DFT results

When α-nitrogen (Pa3̄) (under 1 GPa pressure) is calculated with MACE-MPA-0+D3(BJ) (machine-learned potential) (remark: without LO-TO splitting), the maximum zone-center phonon frequency (no LO-TO splitting) is 2426 cm-1. Experimentally, N2 (Pa-3) at ambient pressure has a highest zone-centre phonon of 2328 cm⁻¹ (Raman). When ordered Sn₀.₄Si₀.₁Ge₀.₅ (R3m) (under 2 GPa pressure) is calculated with PET-OMAD-S (machine-learned potential) (remark: without LO-TO splitting), the maximum zone-center phonon frequency (no LO-TO splitting) is 372 cm-1. We ran LDA on aluminum monotelluride (Fm3̄m) (remark: without LO-TO splitting) and found that its maximum zone-center phonon frequency (no LO-TO splitting) is 152 cm-1. When Cd₂Al₂Se₅ (P3̄m1) is calculated with rVV10 (remark: without LO-TO splitting), the maximum zone-center phonon frequency (no LO-TO splitting) is 434 cm-1. We ran Stillinger-Weber (force field) on Cd₂Hg₃Zn₃S₈ (P3m1) (remark: without LO-TO splitting) and found that its maximum zone-center phonon frequency (no LO-TO splitting) is 447 cm-1. We ran EAM (force field) on NiPt (R3̄m) (remark: without LO-TO splitting) and found that its maximum zone-center phonon frequency (no LO-TO splitting) is 255 cm-1. When NiCuTe (F-43m) is calculated with PBEsol (remark: without LO-TO splitting), the maximum zone-center phonon frequency (no LO-TO splitting) is 225 cm-1. We ran r2SCAN on SnGeSeTe (R3m) (under 1 GPa pressure) (remark: without LO-TO splitting) and found that its maximum zone-center phonon frequency (no LO-TO splitting) is 178 cm-1. We ran PBEsol on KTlCu₄Nb₂S₈ (Pm) (under biaxial strain of -2% in the (100) plane) (remark: without LO-TO splitting) and found that its maximum zone-center phonon frequency (no LO-TO splitting) is 449 cm-1. We ran LDA on SrLaAgIn (F4̄3m) (remark: without LO-TO splitting) and found that its maximum zone-center phonon frequency (no LO-TO splitting) is 127 cm-1. We ran SevenNet-l3i5 (machine-learned potential) on RbTlI₂O₆ (Pm) (with the lattice vectors of KRbI₂O₆) (remark: without LO-TO splitting) and found that its maximum zone-center phonon frequency (no LO-TO splitting) is 751 cm-1. When yttrium dialuminide (P6/mmm) (under biaxial strain of -2% in the (0001) plane) is calculated with PBEsol (remark: without LO-TO splitting), the maximum zone-center phonon frequency (no LO-TO splitting) is 398 cm-1.